Simulation summary

Boltzmann equation in PET-MAD, on a structure that the potential relaxed and DFT didn't predicts that CuZnAuSiTe<sub>4</sub> [I-4, #82] (temperature: 300) has a mean lattice thermal conductivity at 300 K by the Boltzmann equation in a learned potential of 1.00 W/(m K), a lattice thermal conductivity in its best direction at 300 K by the Boltzmann equation in a learned potential of 1.10 W/(m K), a lattice thermal conductivity in its worst direction at 300 K by the Boltzmann equation in a learned potential of 0.81 W/(m K), a ratio of the best direction's lattice thermal conductivity to the worst's at 300 K by the Boltzmann equation in a learned potential of 1.35, a mean lattice thermal conductivity with one isotope of each element at 300 K by the Boltzmann equation in a learned potential of 1.01 W/(m K) and a mean width of the phonons, as a share of their frequency, at 300 K by the Boltzmann equation in a learned potential of 5.14 %.
DFT (r2SCAN) predicts that Ta<sub>4</sub>Be<sub>2</sub>C<sub>5</sub> [P-3m1, #164] has a root-mean-square Fermi velocity of 6.04 10⁵ m/s, a plasma frequency along a of 5.59 eV, a plasma frequency along b of 5.59 eV and a plasma frequency along c of 1.80 eV.
G₀W₀@r²SCAN gives ZrSi2-type hafnium disilicide (start: r²SCAN) a lifetime of electrons at 2 eV by G0W0 of 15.3 fs, an inelastic mean free path of electrons at 2 eV by G0W0 of 8.3 nm, a lifetime of holes at 2 eV by G0W0 of 18.7 fs, an inelastic mean free path of holes at 2 eV by G0W0 of 10.7 nm and an inelastic mean free path of electrons at 5 eV by G0W0 of 1.6 nm.
r²SCAN+rVV10 predicts that a (20-1) slab of germanium antimonide [C2/m, #12] has an ionization potential of 4.67 eV.
r²SCAN+U gives Y2Cu12MgO16 [Fm-3] a formation energy of -1.37 eV per atom.
HSE06 with independent particles predicts that ferric oxide [C2/m, #12] (wavelength: 193) has an absorption coefficient at 193 nm on HSE06's bands of 77.38 per μm, an electronic permittivity by independent particles on HSE06's bands of 4.64 and a Abbe number on HSE06's bands of 15.0. Measurements on Fe2O3 (R-3c) find an electronic permittivity of 7 (single crystal, in the basal plane, infrared reflectivity).
DFT (r2SCAN) predicts that a (3-1-24) slab of Ga<sub>3</sub>SiAs<sub>3</sub> [R3, #146] has a surface energy of 0.83 J/m².
r²SCAN, from the Fermi surface gives copper(II) sulfide [R-3m, #166] a mean plasma frequency of 4.07 eV. Experimentally, CuS (P63/mmc) has a plasma energy of 4.5 eV (nanostructure, Drude fit).
r²SCAN+rVV10 gives a (071) slab of Bi<sub>2</sub>Sb [Imma, #74] a work function of 4.21 eV.
DFT (r2SCAN) predicts that TlSrMg3V3O12 [C2/c] has a shear modulus of 48 GPa and a Young's modulus of 125 GPa.
r²SCAN with independent particles and HSE06's gap, at long wavelengths gives GaAl<sub>2</sub>Sb<sub>3</sub> [Cc, #9] a long-wave birefringence by independent particles of 0.008 and a long-wave refractive index by independent particles of 3.29.
DFT (r2SCAN) predicts that 9R lithium [R-3m, #166] has a London penetration depth without defects in r2SCAN, with any correction for spin-orbit coupling of 34 nm, a coherence length without defects in r2SCAN, with any correction for spin-orbit coupling of 5306 nm, a product of λ and the phonons' mean square energy in r2SCAN, with any correction for spin-orbit coupling of 230 meV², a logarithmic mean energy of the phonons that couple in r2SCAN, with any correction for spin-orbit coupling of 20.6 meV and a thermodynamic critical field at 0 K of 1 mT.
DFT (r2SCAN) predicts that bismuth zinc titanate [Pc, #7] has a volume of 13.7 Å³ per atom.
hybrid DFT (HSE06) predicts that MgCoRhS<sub>4</sub> [Imma, #74] has a computed band gap of 2.05 eV.
DFT (r2SCAN) gives RbY2BiAl2Ti2O12 [Cm] a density of 5.99 g/cm³, an energy above competing phases of 87 meV/atom and a cohesive energy of 6.16 eV/atom.
PBEsol, from the Fermi surface gives Ti<sub>3</sub>Ni<sub>20</sub>P<sub>6</sub> [Fm-3m, #225] a mean plasma frequency of 1.53 eV.
DFT (r2SCAN) gives ZnAl2GeN4 [Pmn21] a density of 4.73 g/cm³, an energy above competing phases of -3 meV/atom and a cohesive energy of 4.95 eV/atom.
hybrid DFT (HSE06) gives PbFCl-type zirconium oxysulfide a net magnetic moment of 0.00 μB per atom.
DFT (r2SCAN) gives ScZrN2 [R-3m] a resistivity at 300 K of 13.3 μΩ cm.
hybrid DFT (HSE06) predicts that CsFeF<sub>6</sub> [R-3, #148] has a formation energy of -2.19 eV per atom.
r²SCAN+rVV10 predicts that a (110) slab of Mg<sub>2</sub>HgZnTe<sub>4</sub> [I-4, #82] has a surface energy of 0.40 J/m².
HSE06, with r²SCAN's spin-orbit correction gives hafnium oxysulfide [P4/nmm, #129] (wavelength: 355, thickness: 2000, diameter: 80, bias: 5, gap: HSE06, bands: semilocal) a computed band gap in the photodiode of 1.86 eV.
r²SCANh gives La14Ti12O45 [P312] a computed band gap of 4.07 eV.
r²SCAN+rVV10 gives Y<sub>4</sub>ZrN<sub>5</sub> [I4/m, #87] a volume of 13.9 Å³ per atom.